Computed values

* ZnAl2HfN4 [I-42m]: LDA average volume per atom 11 Å³/atom
* tetragonal MgTiN₂ [I-42d]: LDA average volume per atom 12 Å³/atom
* tetragonal Nb₂MnIn [P4/mmm], (001) in-plane biaxial strain of -1.5%: PBEsol average volume per atom 16 Å³/atom
* orthorhombic Cu₃Ag [Pmmn]: r2SCAN average volume per atom 13 Å³/atom
* tetragonal Pb₂NiO₃F [P4/nmm]: PET-OMat-S (machine-learned potential) average volume per atom 14 Å³/atom
* orthorhombic YBiO₂Se [Cmcm]: PBEsol average volume per atom 18 Å³/atom
* monoclinic La₃Ru₂Pb₃ [C2/m]: HSE06 average volume per atom 27 Å³/atom
* orthorhombic LaTeO [Cmce]: MACE-MPA-0 (machine-learned potential) average volume per atom 23 Å³/atom
* orthorhombic InSbTe₃ [Cmc2₁]: rev-vdW-DF2 average volume per atom 33 Å³/atom
* trigonal AgInTe₂ [P3m1]: MACE-MPA-0 (machine-learned potential) average volume per atom 35 Å³/atom [experimental value: AgInTe2 (I-42d): volume 33.02 Å³/atom (diffraction)]
* orthorhombic Fe₅Ge₂ [Ibam]: PBEsol average volume per atom 12 Å³/atom
* trigonal Ni₇PtSn₈ [P-3m1], -2.25% [1-100] uniaxial strain: HSE06 average volume per atom 17 Å³/atom
* TiNiCu2 [P21/m]: PBEsol average volume per atom 12 Å³/atom
* orthorhombic MgZnHfO₄ [Imma]: r2SCAN average volume per atom 12 Å³/atom
* monoclinic Pb₃CdSSe₃ [Cm]: MACE-MPA-0 (machine-learned potential) average volume per atom 28 Å³/atom
* monoclinic ReMoVSe₅Te [Cm]: HSE06+D3 average volume per atom 21 Å³/atom
* hexagonal Ru₉Pt [P-6m2], at 5 GPa: r2SCAN average volume per atom 14 Å³/atom
* hexagonal Sc₂PtPdGa₂ [P-6m2]: OFR2 average volume per atom 17 Å³/atom
* orthorhombic BaLaCuS₂Se [Cmcm]: r2SCAN average volume per atom 27 Å³/atom
* tetragonal Pb₃O₄, (100) in-plane biaxial strain of +1%: PBEsol average volume per atom 19 Å³/atom [experimental value: unstrained Pb3O4 (P42/mbc): volume 18.20 Å³/atom (293 K, diffraction)]
* Cu4B4TeSSe6 [P1]: HSE06 average volume per atom 17 Å³/atom
* orthorhombic Pt₅Al₃ [Pbam]: PBEsol average volume per atom 14 Å³/atom
* Cu2CdSnTe4 [I-42m], +1% uniaxial strain along [110]: vdW-DF2 average volume per atom 35 Å³/atom
* Nb3V5Pd [Imm2]: r2SCAN average volume per atom 15 Å³/atom
* tetragonal Sr₂Au₂Bi [P4/mbm]: HSEsol average volume per atom 28 Å³/atom
* tetragonal Mn₂ZnGa [P4/mmm]: r2SCAN average volume per atom 14 Å³/atom
* monoclinic Mn₇In₂O₆ [C2/m]: r2SCAN average volume per atom 14 Å³/atom
* monoclinic Ca₂NiN₂ [C2/m], +0.5% [010] uniaxial strain: HSE06 average volume per atom 15 Å³/atom [experimental value: unstrained Ca2NiN2 (I4/mmm): volume 15.56 Å³/atom (297 K, diffraction)]
* hexagonal RbVBr₃ [P6₃/mmc], -0.75% [1-100] uniaxial strain: MACE-MPA-0 (machine-learned potential) average volume per atom 33 Å³/atom [experimental value: unstrained RbVBr3 (P63/mmc): volume 29.85 Å³/atom (diffraction)]
* trigonal Sn₇Si₂C₃ [P3m1], at 2 GPa: MACE-MPA-0 (machine-learned potential) average volume per atom 21 Å³/atom
* orthorhombic Ag₂Cu₄Pt [Imm2], +2.4% [100] uniaxial strain: PBEsol average volume per atom 14 Å³/atom
* Co5Ni3 [Cmmm], +1.5% uniaxial strain along [100]: r2SCAN average volume per atom 11 Å³/atom